Relaxed structures from a DFT study of Fe on B's site in BN (F-43m)

They can include metastable forms, forms that only their symmetry keeps from distorting, and reference structures, such as a clean host or a free molecule. Many lattices were held, and may come from another functional.

A supercell with the defect (31 B, 1 Fe and 32 N atoms, charge -1, net moment 4 μB), relaxed in r2SCAN:
64
Lattice="0 7.2267 0 -7.2267 0 0 0 0 7.2267" pbc="T T T"
B -3.613 0 0
Fe 0 0 0
B -5.4 1.828 0.03
B -3.613 3.613 0
B 0 3.613 0
B -1.826 5.399 0.03
N -2.71 0.9 0.9
N -4.492 2.734 0.905
N -0.902 2.713 0.903
N -6.325 4.513 0.903
N -2.735 4.493 0.905
N -4.517 6.326 0.9
N -6.183 1.057 1.057
N -1.043 6.17 1.057
B -5.4 0.03 1.828
B -7.197 1.834 1.834
B -3.606 1.808 1.807
B -5.418 3.62 1.809
B -1.809 3.607 1.809
B -3.62 5.419 1.807
B -0.03 5.392 1.834
B -1.826 7.197 1.828
N -4.492 0.905 2.734
N -0.902 0.903 2.713
N -6.321 2.737 2.737
N -2.71 2.709 2.709
N -4.516 4.518 2.709
N -0.906 4.489 2.737
N -6.325 6.324 2.713
N -2.735 6.321 2.734
B -3.613 0 3.613
B 0 0 3.613
B -5.418 1.809 3.62
B -1.809 1.809 3.607
B -3.613 3.613 3.613
B 0 3.613 3.613
B -5.418 5.418 3.607
B -1.809 5.418 3.62
N -6.325 0.903 4.513
N -2.735 0.905 4.493
N -4.516 2.709 4.517
N -0.906 2.737 4.489
N -6.321 4.489 4.489
N -2.71 4.518 4.517
N -4.492 6.321 4.493
N -0.902 6.324 4.513
B -1.826 0.03 5.399
B -3.621 1.808 5.419
B -0.03 1.834 5.392
B -5.418 3.607 5.418
B -1.809 3.62 5.418
B -7.197 5.392 5.392
B -3.606 5.419 5.419
B -5.4 7.197 5.399
N -1.044 1.057 6.17
N -6.183 6.17 6.17
N -4.517 0.9 6.326
N -6.325 2.713 6.324
N -2.735 2.734 6.321
N -4.492 4.493 6.321
N -0.902 4.513 6.324
N -2.71 6.326 6.326
B -1.826 1.828 7.197
B -5.4 5.399 7.197

A supercell with the defect (107 B, 1 Fe and 108 N atoms, charge -1, net moment 4 μB), relaxed in r2SCAN:
216
Lattice="0 10.84 0 -10.84 0 0 0 0 10.84" pbc="T T T"
B -7.229 0 0
B -3.611 0 0
Fe -0.001 0 0.001
B -9.005 1.838 0.031
B -5.42 1.808 0
B -7.212 3.628 0.005
B 0 3.614 0
B -9.031 5.42 0
B -5.42 5.42 0
B -1.809 5.42 0
B -3.627 7.212 0.005
B 0 7.226 0
B -5.42 9.032 0
B -1.835 9.002 0.031
N -6.321 0.906 0.906
N -2.714 0.901 0.9
N -4.519 2.714 0.905
N -0.902 2.72 0.902
N -8.091 2.75 0.909
N -9.934 4.521 0.906
N -6.314 4.525 0.905
N -2.715 4.52 0.905
N -8.125 6.32 0.905
N -4.526 6.315 0.905
N -0.906 6.319 0.906
N -9.938 8.12 0.902
N -6.321 8.126 0.905
N -2.749 8.09 0.909
N -8.126 9.939 0.9
N -4.52 9.934 0.906
N -9.787 1.067 1.053
N -1.053 9.773 1.053
B -9.012 0.032 1.828
B -5.42 0 1.808
B -10.808 1.838 1.835
B -7.214 1.817 1.815
B -3.61 1.803 1.803
B -9.023 3.628 1.816
B -5.417 3.616 1.809
B -1.804 3.613 1.804
B -7.223 5.423 1.809
B -3.616 5.417 1.809
B 0 5.42 1.809
B -9.036 7.227 1.804
B -5.423 7.225 1.809
B -1.816 7.212 1.816
B -7.229 9.037 1.803
B -3.626 9.024 1.815
B -0.031 9.002 1.835
B -1.828 10.808 1.828
N -8.095 0.91 2.745
N -4.519 0.904 2.713
N -0.9 0.901 2.714
N -6.315 2.717 2.717
N -2.709 2.709 2.709
N -9.931 2.75 2.749
N -8.123 4.525 2.718
N -4.517 4.516 2.713
N -0.905 4.52 2.715
N -9.935 6.32 2.715
N -6.323 6.324 2.713
N -2.717 6.315 2.718
N -8.131 8.131 2.709
N -4.525 8.123 2.717
N -0.909 8.09 2.749
N -9.94 9.939 2.714
N -6.321 9.936 2.713
N -2.745 9.93 2.745
B -7.215 0.005 3.625
B 0 0 3.611
B -9.025 1.817 3.626
B -5.417 1.808 3.616
B -1.803 1.803 3.61
B -10.835 3.628 3.627
B -7.223 3.617 3.617
B -3.612 3.612 3.612
B -9.031 5.423 3.616
B -5.42 5.42 3.614
B -1.809 5.417 3.616
B -7.228 7.228 3.612
B -3.617 7.223 3.617
B -0.005 7.212 3.627
B -9.037 9.037 3.61
B -5.423 9.032 3.616
B -1.815 9.024 3.626
B -3.625 10.835 3.625
N -9.934 0.906 4.52
N -6.316 0.905 4.524
N -2.713 0.904 4.519
N -8.123 2.716 4.525
N -4.516 2.712 4.516
N -0.905 2.714 4.519
N -9.935 4.525 4.526
N -6.321 4.518 4.519
N -2.713 4.516 4.517
N -8.127 6.324 4.517
N -4.519 6.321 4.519
N -0.905 6.315 4.526
N -9.936 8.126 4.519
N -6.324 8.128 4.516
N -2.717 8.123 4.525
N -8.127 9.936 4.519
N -4.524 9.935 4.524
N -0.906 9.934 4.52
B -9.032 0 5.42
B -5.42 0 5.42
B -1.808 0 5.42
B -7.224 1.808 5.423
B -3.615 1.808 5.417
B 0 1.808 5.42
B -9.031 3.616 5.423
B -5.42 3.614 5.42
B -1.809 3.616 5.417
B -7.226 5.42 5.42
B -3.614 5.42 5.42
B 0 5.42 5.42
B -9.031 7.225 5.417
B -5.42 7.226 5.42
B -1.809 7.225 5.423
B -7.224 9.032 5.417
B -3.615 9.032 5.423
B 0 9.032 5.42
N -8.127 0.904 6.321
N -4.524 0.905 6.316
N -0.906 0.906 6.321
N -9.936 2.714 6.321
N -6.324 2.712 6.324
N -2.717 2.717 6.315
N -8.127 4.516 6.324
N -4.519 4.518 6.321
N -0.905 4.525 6.314
N -9.935 6.315 6.314
N -6.321 6.321 6.321
N -2.713 6.324 6.323
N -8.123 8.123 6.315
N -4.516 8.128 6.324
N -0.905 8.126 6.321
N -9.934 9.934 6.321
N -6.316 9.935 6.316
N -2.713 9.936 6.321
B -3.625 0.005 7.215
B 0 0 7.229
B -9.037 1.803 7.229
B -5.423 1.808 7.224
B -1.815 1.817 7.214
B -7.228 3.612 7.228
B -3.617 3.617 7.223
B -0.005 3.628 7.212
B -9.031 5.417 7.224
B -5.42 5.42 7.226
B -1.809 5.423 7.223
B -10.835 7.213 7.212
B -7.223 7.223 7.223
B -3.612 7.228 7.228
B -9.025 9.024 7.214
B -5.417 9.032 7.224
B -1.803 9.037 7.229
B -7.215 10.835 7.215
N -9.94 0.901 8.126
N -6.321 0.904 8.127
N -2.745 0.91 8.095
N -8.131 2.709 8.131
N -4.525 2.716 8.123
N -0.909 2.75 8.091
N -9.935 4.52 8.125
N -6.324 4.516 8.127
N -2.718 4.525 8.123
N -8.123 6.315 8.123
N -4.517 6.324 8.127
N -0.905 6.32 8.125
N -9.931 8.09 8.091
N -6.315 8.123 8.123
N -2.709 8.131 8.131
N -8.095 9.93 8.096
N -4.519 9.936 8.127
N -0.9 9.939 8.126
B -5.42 0 9.032
B -1.828 0.032 9.012
B -7.229 1.803 9.037
B -3.626 1.817 9.025
B -0.031 1.838 9.005
B -9.036 3.613 9.036
B -5.423 3.616 9.031
B -1.816 3.628 9.023
B -7.223 5.417 9.031
B -3.616 5.423 9.031
B 0 5.42 9.031
B -9.023 7.212 9.023
B -5.417 7.225 9.031
B -1.804 7.227 9.036
B -10.809 9.003 9.005
B -7.214 9.024 9.025
B -3.61 9.037 9.037
B -9.012 10.808 9.012
N -1.053 1.067 9.787
N -9.787 9.774 9.787
N -8.126 0.901 9.94
N -4.52 0.906 9.934
N -9.938 2.72 9.938
N -6.321 2.714 9.936
N -2.749 2.75 9.931
N -8.125 4.52 9.935
N -4.526 4.525 9.935
N -0.906 4.521 9.934
N -9.934 6.319 9.934
N -6.314 6.315 9.935
N -2.715 6.32 9.935
N -8.091 8.09 9.931
N -4.519 8.126 9.936
N -0.902 8.12 9.938
N -6.321 9.934 9.934
N -2.714 9.939 9.94
B -1.835 1.838 10.808
B -3.627 3.628 10.835
B -7.212 7.213 10.835
B -9.005 9.003 10.809

A supercell with the defect (31 B, 1 Fe and 32 N atoms, charge -1, net moment 4 μB), relaxed in HSE06 with r2SCAN's correction to the forces for the k-mesh:
64
Lattice="0 7.1949 0 -7.1949 0 0 0 0 7.1949" pbc="T T T"
B -5.374 1.823 0.029
B -1.819 5.374 0.029
N -2.698 0.895 0.897
N -4.473 2.722 0.902
N -0.899 2.7 0.9
N -6.298 4.493 0.9
N -2.724 4.471 0.902
N -4.499 6.298 0.897
N -6.154 1.055 1.057
N -1.043 6.138 1.057
B -5.374 0.031 1.821
B -7.164 1.83 1.828
B -3.589 1.8 1.799
B -5.393 3.605 1.8
B -1.8 3.592 1.8
B -3.604 5.396 1.799
B -0.028 5.367 1.828
B -1.819 7.166 1.821
N -4.473 0.9 2.723
N -0.899 0.898 2.702
N -6.294 2.725 2.727
N -2.699 2.696 2.698
N -4.497 4.497 2.698
N -0.903 4.468 2.727
N -6.298 6.295 2.702
N -2.724 6.293 2.724
B -7.194 0.001 3.597
B -3.597 0.001 3.596
B -5.393 1.802 3.603
B -1.8 1.802 3.59
B -7.194 3.598 3.596
B -3.596 3.598 3.596
B -5.393 5.395 3.59
B -1.8 5.395 3.603
N -6.298 0.898 4.495
N -2.724 0.9 4.473
N -4.497 2.696 4.498
N -0.903 2.726 4.469
N -6.294 4.468 4.47
N -2.699 4.497 4.499
N -4.473 6.293 4.473
N -0.899 6.295 4.495
B -1.82 0.031 5.372
B -3.603 1.801 5.394
B -0.028 1.83 5.365
B -5.393 3.592 5.393
B -1.8 3.605 5.393
B -7.164 5.367 5.365
B -3.589 5.396 5.394
B -5.374 7.166 5.372
N -1.043 1.056 6.139
N -6.154 6.138 6.14
N -4.498 0.895 6.3
N -6.298 2.7 6.297
N -2.724 2.722 6.295
N -4.473 4.472 6.295
N -0.899 4.493 6.297
N -2.698 6.298 6.3
Fe -7.194 0.002 7.193
B -3.596 0.001 7.194
B -1.82 1.823 7.164
B -7.194 3.598 7.194
B -3.597 3.598 7.194
B -5.374 5.374 7.164

A supercell with the defect (31 B, 1 Fe and 32 N atoms, charge -1, net moment 4 μB), relaxed in PBEsol with r2SCAN's correction to the forces for the k-mesh:
64
Lattice="0 7.2134 0 -7.2134 0 0 0 0 7.2134" pbc="T T T"
B -5.396 1.82 0.023
B -3.606 3.608 -0.001
B -1.815 5.394 0.024
N -2.702 0.896 0.898
N -4.488 2.724 0.904
N -0.902 2.709 0.904
N -6.313 4.502 0.904
N -2.728 4.486 0.904
N -4.511 6.315 0.899
N -6.189 1.053 1.059
N -1.025 6.155 1.059
B -5.395 0.025 1.819
B -7.189 1.837 1.837
B -3.6 1.803 1.801
B -5.406 3.612 1.805
B -1.805 3.603 1.805
B -3.611 5.412 1.802
B -0.022 5.377 1.837
B -1.815 7.19 1.819
N -4.487 0.902 2.726
N -0.902 0.902 2.712
N -6.31 2.733 2.735
N -2.708 2.703 2.705
N -4.508 4.508 2.705
N -0.906 4.478 2.735
N -6.313 6.309 2.712
N -2.728 6.309 2.727
B -7.212 0.001 3.606
B -3.606 0.001 3.606
B -5.406 1.807 3.61
B -1.805 1.807 3.601
B -3.606 3.608 3.606
B 0 3.608 3.605
B -5.406 5.409 3.601
B -1.805 5.409 3.61
N -6.313 0.902 4.504
N -2.729 0.902 4.489
N -4.508 2.703 4.511
N -0.906 2.735 4.479
N -6.31 4.478 4.48
N -2.708 4.509 4.511
N -4.488 6.309 4.489
N -0.902 6.309 4.504
B -1.816 0.026 5.392
B -3.612 1.804 5.41
B -0.022 1.84 5.373
B -5.406 3.603 5.407
B -1.805 3.613 5.406
B -7.189 5.377 5.376
B -3.6 5.412 5.41
B -5.396 7.19 5.394
N -1.026 1.06 6.153
N -6.189 6.155 6.16
N -4.513 0.896 6.318
N -6.313 2.71 6.311
N -2.729 2.725 6.311
N -4.487 4.487 6.311
N -0.902 4.501 6.312
N -2.702 6.316 6.317
B -3.605 0.001 7.212
Fe -0.005 0.003 7.21
B -1.816 1.822 7.188
B -7.212 3.608 7.213
B -5.395 5.395 7.189
